Calculated properties

ordered In<sub>0.5</sub>Ga<sub>0.5</sub>AlO<sub>3</sub> (space group Cm), biaxially strained by -3% in the (010) plane; r2SCAN meta-GGA; cell volume per atom: 10.4 Å3/atom
ordered Ge<sub>0.5</sub>Si<sub>0.5</sub>O<sub>2</sub> (space group Pmn2<sub>1</sub>); GW (G0W0 from PBE); calculated minimum vertical band gap: 5.384 eV
Ag<sub>2</sub>Au (space group Fm-3m); GGA-PBE (remark: doubtful); N(E) within ~0.2 eV of E<sub>F</sub>: 0.246 states/eV per atom
Co<sub>7</sub>Ru (space group Cmm2); PET-OMat-S (machine-learned potential); lowest zone-centre optic mode frequency (negative when imaginary): 128.7 cm⁻¹
SnLiCsN<sub>2</sub> (space group P-4m2); r2SCAN meta-GGA; effective mass of electrons: 0.24 m₀
MoW<sub>2</sub>VS<sub>8</sub> (space group P3m1), at 2 GPa; PBE+D3(BJ); N(E) within ~0.4 eV of E<sub>F</sub>: 0.165 states/eV per atom; spin polarization near the Fermi level: -20.32 %; largest local spin magnetic moment μ<sub>spin</sub>: 0.637 Bohr magnetons
CdAl2CSi (space group P3m1), at 3 GPa; LAK; N(E) within ~0.2 eV of E<sub>F</sub>: 0.301 states/eV per atom
Ge<sub>2</sub>Sc<sub>2</sub>Se<sub>2</sub>Te<sub>3</sub> (space group Cm); PET-OMat-S (machine-learned potential); cell volume per atom: 27.4 Å3/atom
Cu<sub>7</sub>AgO<sub>4</sub> (space group C2/m), biaxially strained by +1.5% in the (001) plane; GGA-PBEsol; cell length a: 6.447 Å; unit-cell parameter b: 5.841 Å; cell length c: 8.511 Å; density ρ: 6.466 g/cm^3; average nearest-neighbor distance ⟨d<sub>NN</sub>⟩: 1.855 Å; d<sub>min</sub>(O–first shell): 1.816 Å
ordered Na<sub>0.5</sub>K<sub>1.5</sub>S (space group Fd-3m), using the NaAg<sub>3</sub>S<sub>2</sub> cell parameters; DFT-LDA (remark: doubtful); static relative permittivity: 7.7
BiNaO<sub>2</sub> (space group C2/c), -1.5% strain applied along the [001] axis; PBE+D4; cell volume per atom: 15.3 Å3/atom; vs expt.: unstrained BiNaO2 (C2/c): volume 15.60 Å³/atom (diffraction)
LiCl (space group P63mc), +1.6% uniaxial strain along [0001], other dimensions held; PBE0; calculated band-gap energy: 8.01 eV; vs expt.: unstrained LiCl (rock salt, Fm-3m): band gap 9.4 eV (mostly low-temperature values)
ordered Ga<sub>0.5</sub>Al<sub>0.5</sub>As (space group Cm), biaxially strained by -1% in the (001) plane; GFN1-xTB (tight binding); elastic strain energy: 1.466 meV/atom; half-trace of the in-plane stress tensor (compression negative): -1.047 GPa
C54 TiSi2 (space group Fddd), -2.4% biaxial strain in the (010) plane; GGA-PBE; d<sub>max</sub> from Ti to its first coordination shell: 2.793 Å; strain perpendicular to the (010) plane: 0.414 %
ordered Hf<sub>0.5</sub>Ti<sub>0.5</sub>VO<sub>4</sub> (space group C222), biaxially strained by -1% in the (010) plane; GGA-PBE; magnetic moment: 0.17 Bohr magnetons per atom
ZnAgLuP<sub>2</sub> (space group P3m1); GGA-PBEsol; cell volume per atom: 18.1 Å3/atom